Simulation summary

| formula | symmetry | system | measured | functional | average volume per atom [Å^3/atom] |
|---|---|---|---|---|---|
| orthorhombic Ni3Au2Cd3 | #47 | - | - | r2SCAN | 15.5 |
| orthorhombic Pb2LaTaO6 | #38 | - | - | PBE | 18.6 |
| NaAuO | Cmme | - | - | PBE | 19.7 |
| cubic Lu2TiAlO6 | #225 | - | - | PBEsol | 10.5 |
| cubic Mg2Cd | #225 | - | - | vdW-DF2 | 27.5 |
| Bi2S3 | Pnma | -2% uniaxial strain along [010] | unstrained Bi2S3 (Pnma): volume = 25.35 Å³/atom (diffraction) | PET-MAD-S 1.6+D3(BJ) (machine-learned potential) | 24.8 |
| PbBi2SnO6 | R3 | +2% biaxial strain in the (10-10) plane | - | LDA | 15.3 |
| RhIn3 | P42/mnm | - | - | PBEsol | 22.0 |
| monoclinic P3Sb | #6 | - | - | PBEsol | 20.2 |
| rhombohedral KLaAsCl | #160 | - | - | PBEsol | 31.1 |
| trigonal Sn2SSe3 | #164 | - | - | r²SCAN+D3(BJ) | 24.5 |
| cubic MoCo2 | #227 | -1.2% biaxial strain in the (001) plane | - | PBEsol | 11.5 |
| trigonal HfZr2N3 | #164 | - | - | PBEsol | 11.6 |
| rhombohedral Sr2HgB2O6 | #166 | -3% biaxial strain in the (0001) plane | - | r2SCAN | 12.7 |
| tetragonal EuIn2Si2 | #99 | -2.4% uniaxial strain along [001] | - | PBEsol | 26.9 |
| rhombohedral NiCu5Al2 | #166 | -1% biaxial strain in the (11-20) plane | - | EAM (force field) | 12.9 |
| trigonal Si3CGe2 | #156 | +3% biaxial strain in the (0001) plane | - | SCAN | 18.4 |
| orthorhombic Ru2CuAl | #31 | +4.5% biaxial strain in the (001) plane | - | PET-OMAD-S (machine-learned potential) | 13.6 |
| A15 Mo3Ga | - | +1.5% biaxial strain in the (001) plane | unstrained Mo3Ga (Pm-3n): volume = 15.06 Å³/atom (40 K, diffraction) | MACE-MPA-0 (machine-learned potential) | 15.6 |
| SnGeO4 | P2/c | - | - | rigid-ion Morse (force field) | 10.5 |
| PtCu2 | P-3m1 | - | - | PBE | 13.4 |
| epsilon-FeSi | - | -1% biaxial strain in the (111) plane | - | MACE-MPA-0 (machine-learned potential) | 10.6 |
| monoclinic InGa3N4 | #8 | -0.5% biaxial strain in the (100) plane | - | PBE | 12.7 |
| orthorhombic TiSi2O6 | #21 | +0.75% biaxial strain in the (001) plane | - | MACE-MPA-0 (machine-learned potential) | 16.0 |